Simulation summary

With PET-MAD-S 1.6 (machine-learned potential), we obtain for AlCdCsP2 (C2/m, #12) (remark: without LO-TO splitting) a highest Γ-point phonon frequency of 417 cm-1.

With DFT-PBEsol, we obtain for In3AlGaP2As3 (Pm) (-1.6% uniaxial strain along [001]) a reciprocal of the direction-averaged inverse hole effective mass of 0.095 m0, a ΔE vs. the undeformed cell of 2.169 meV atom⁻¹ and an applied uniaxial stress (σ > 0 for tension) of -1.708 GPa.

With DFT (r2SCAN), we obtain for AuNi2ZrHf (Cmmm, #65) (biaxially strained by +2% in the (001) plane) (remark: doubtful) a near-Fermi-level density of states (DOS, window half-width ≈ 0.2 eV) of 0.565 states/eV per atom and a ΔE vs. the undeformed cell of 8.925 meV atom⁻¹.

With r²SCAN+rVV10, we obtain for SnPbSeTe (Amm2, #38) a length of lattice vector a of 4.468 Å, a unit cell dimension b of 4.398 Å, a cell parameter along the c axis of 12.17 Å, a crystal density of 7.395 g/cc and an average nearest-neighbour interatomic distance of 2.860 Å.

Calculations on AuLaSeSO8 (P3m1, #156) with DFT (r2SCAN) yield a crystal density of 4.980 g/cc, an average nearest-neighbour interatomic distance of 1.720 Å, a length of lattice vector a of 5.336 Å, a cell parameter along the c axis of 7.776 Å and a mean bond length between the Au site and its 6 nearest neighbours of 2.502 Å.

With DFT (r2SCAN), we obtain for SrCaPdNiAs4 (P1) a computed band gap Eg of 0.00 eV.

With vdW-DF3-opt2, we obtain for Sn2Co (I4/mcm, #140) (-0.75% uniaxial strain parallel to [001]) a near-Fermi-level density of states (DOS, window half-width ≈ 0.2 eV) of 0.495 states/eV per atom.

With rVV10, we obtain for VZrS3Se (Pm, #6) (remark: without LO-TO splitting) a highest Γ-point phonon frequency of 331 cm-1.

With DFT-PBEsol, we obtain for Ba2Cu3O5 (Immm) an average volume per atom of 13.5 Å³ per atom.

Calculations on Ru5Co3Ni2 (Amm2, #38) (Amm2 ordering, 50% unlike pairs) with OFR2 (remark: doubtful: it includes the strain energy of another functional's geometry) yield an energy difference ΔE with respect to the Amm2 arrangement having 60% dissimilar-atom pairs of 12.73 meV atom⁻¹.

Calculations on ordered ZrTe0.5Se0.5 (P21/m, #11) with DFT-PBEsol yield an average volume per atom of 21.4 Å³ per atom.

With DFT (r2SCAN), we obtain for Mo4V3 (I4/mmm, #139) (biaxially strained by -1.5% in the (110) plane) a near-Fermi-level density of states (DOS, window half-width ≈ 0.2 eV) of 0.583 states/eV per atom, a ΔE vs. the undeformed cell of 6.954 meV atom⁻¹ and a ⟨σ∥⟩ (tension positive) of -4.978 GPa.

As measured, unstrained In6S7 (P21/m) has a volume of 22.86 Å³/atom (diffraction). Calculations on In6S7 (P21/m, #11) (biaxially strained by -1.5% in the (001) plane) with DFT-PBEsol yield an average volume per atom of 22.2 Å³ per atom.

Calculations on RhC6N6H3 (P-31m, #162) with hybrid DFT (HSE06) yield an average volume per atom of 13.8 Å³ per atom.

With hybrid DFT (HSE06), we obtain for Pb3CdS4 (P-43m) a computed Eg^dir of 1.925 eV and a median optical transition energy E_med of 5.148 eV.

With hybrid DFT (HSE06), we obtain for LaYO3 (Imma) (+2% biaxial strain in the (100) plane) a longest La–X distance (X = first-shell neighbor) of 2.469 Å and a strain perpendicular to the (100) plane of -1.585 %.